Task: estimate the HSE06 hybrid DFT result for AuCsSeTeZn [C2/m, monoclinic].
Answer: calculated band-gap energy 2.6 eV

Task: estimate the r2SCAN meta-GGA result for TiNbWAl [P4mm] (at 7.5 GPa).
Answer: softest optical mode frequency at q = 0 (negative if unstable) 163.7 cm-1

Task: estimate the GGA-PBEsol result for InSb2Te [P-1, triclinic].
Answer: unit cell dimension a 4.290 Å, lattice parameter b 6.905 Å, cell length c 9.007 Å, ρ 6.855 g/cm3, mean nearest-neighbour distance 2.929 Å and shortest Sb–neighbor distance in the first coordination shell 2.914 Å

Task: estimate the HSE06 hybrid DFT result for AuLaO2 [P63/mmc].
Answer: calculated lowest direct bandgap 1.871 eV

Q: What does GGA-PBEsol give for AgCdCsSe2 [Cmme, orthorhombic]?
A: The mean electronic dielectric constant ε∞ is 5.790 and the isotropically averaged refractive index n(λ → ∞) is 2.406.

In experiments on unstrained HgCdC4N4S4 (I-4), the band gap is 3.27 eV.
Task: estimate the DFT-LDA result for HgCdC4N4S4 [I-4] (+1.5% uniaxial strain along [100]).
Answer: calculated band-gap energy 2.5 eV

Task: estimate the GGA-PBEsol result for NbZr2 [P6/mmm, hexagonal].
Answer: average volume per atom 20 Å3/atom

Q: What does GGA-PBEsol give for Mo5NbW2 [P-4m2, tetragonal]?
A: The polycrystalline transverse sound velocity is 2.890 km/s and the Debye temperature derived from elastic moduli is 383.7 K.

Q: What does PET-MAD-S 1.6 (machine-learned potential) give for ordered Ba0.75Sr0.25 [P4/mmm, tetragonal]?
A: The average volume per atom is 61 Å3/atom.

Q: What does PBEsol+D3(BJ) give for CuGa5O8 [F-43m]?
A: The net spin moment is 0.0 μB/atom.

Q: What does N12 give for Cd2GeRh2 [C2/m, monoclinic]?
A: The DOS near EF (about ±0.4 eV) is 0.432 states/eV per atom.

Q: What does mBJ give for HK2RbTe [P4/mmm, tetragonal]?
A: The mh* (harmonic average over directions) is 1.213 m0.

Task: estimate the DFT-LDA result for SbSe3Tl3 [R3m, rhombohedral].
Answer: mh* (harmonic average over directions) 0.250 m0

Q: What does HSE06 hybrid DFT give for Mo5Ta [Cmmm, orthorhombic]?
A: The calculated band-gap energy is 0.0 eV.

Task: estimate the GGA-PBEsol result for AlAs2Ga3SeSn [Cm, monoclinic].
Answer: polycrystalline transverse sound velocity 2.534 km/s and Debye temperature derived from elastic moduli 288.4 K

Experimentally, Bi2Te3 (R-3m) at ambient pressure has a volume of 33.87 Å³/atom (diffraction).
Q: What does PET-OMAD-S+D3(BJ) (machine-learned potential) give for rhombohedral Bi2Te3 [R-3m] (at 6 GPa)?
A: The average volume per atom is 28 Å3/atom.

Task: estimate the optB88-vdW result for ordered PdIn0.5Al0.5 [P4/mmm, tetragonal].
Answer: formation energy per atom -0.7 eV per atom

Q: What does HSE06+D3(BJ) give for S3Se3SiSn2 [P3m1, trigonal] (at the lattice parameters of Sn2GeS3Se3)?
A: The calculated lowest direct bandgap is 1.798 eV.

Q: What does MACE-MPA-0+D3(BJ) (machine-learned potential) give for Ag3SSe3Ta [R3m, rhombohedral]?
A: The average volume per atom is 29 Å3/atom.

Q: What does r2SCAN meta-GGA give for NaBrF2 [P63/mmc] (at 4 GPa)?
A: The softest optical mode frequency at q = 0 (negative if unstable) is -64.28 cm-1, the mean electronic dielectric constant ε∞ is 2.487 and the isotropically averaged refractive index n(λ → ∞) is 1.577.

Task: estimate the r2SCAN+rVV10 result for NiSiTa [F-43m, cubic] (-1% (001) biaxial strain).
Answer: average volume per atom 15 Å3/atom

Task: estimate the PET-MAD-S 1.6 (machine-learned potential) result for In3Ga2AsSb4 [R3m].
Answer: single-crystal elastic constant C44 21.43 GPa, Poisson's ratio (Voigt–Reuss–Hill average) 0.278, Vickers hardness HV from an empirical formula 3.668 GPa, polycrystalline longitudinal elastic wave velocity vl 3.766 km/s, polycrystalline transverse sound velocity 2.090 km/s and Debye temperature derived from elastic moduli 220.1 K

Q: What does r2SCAN meta-GGA give for PtRhZr [P63/mmc, hexagonal]?
A: The formation energy per atom is -1.0 eV per atom.

Task: estimate the optB86b-vdW+SOC result for AlSb3Ti2 [P-4m2, tetragonal].
Answer: DOS near EF (about ±0.2 eV) 0.509 states/eV per atom

Task: estimate the r2SCAN meta-GGA result for K2TiBr4Cl2 [I4/mmm].
Answer: average volume per atom 30 Å3/atom

Task: estimate the rVV10 result for H6IrY [R-3m, rhombohedral].
Answer: Debye temperature derived from elastic moduli 407.2 K

Task: estimate the GGA-PBEsol result for Hf4N4OS [Cmmm, orthorhombic] (remark: doubtful).
Answer: average electron effective mass 0.31 m0

Q: What does HISS give for Cl6InRbSn [P312, trigonal]?
A: The bulk modulus is 14 GPa.

Task: estimate the PET-OMat-S (machine-learned potential) result for CaS3Sn2SrTe [Pm, monoclinic].
Answer: bulk modulus 28 GPa

Q: What does revTPSS give for Al2B5N6P [R3m, rhombohedral] (+3% (0001) biaxial strain) (remark: doubtful: the gap is so narrow that the bands may be crossed or inverted)?
A: The calculated lowest direct bandgap is 1.290 eV.

Task: estimate the PET-OMAD-S (machine-learned potential) result for Ag3AuMg2Y2 [I4mm, tetragonal].
Answer: average volume per atom 20 Å3/atom

Q: What does HSE06 hybrid DFT give for Pd7Pb [I4/mmm]?
A: The bulk modulus is 158 GPa.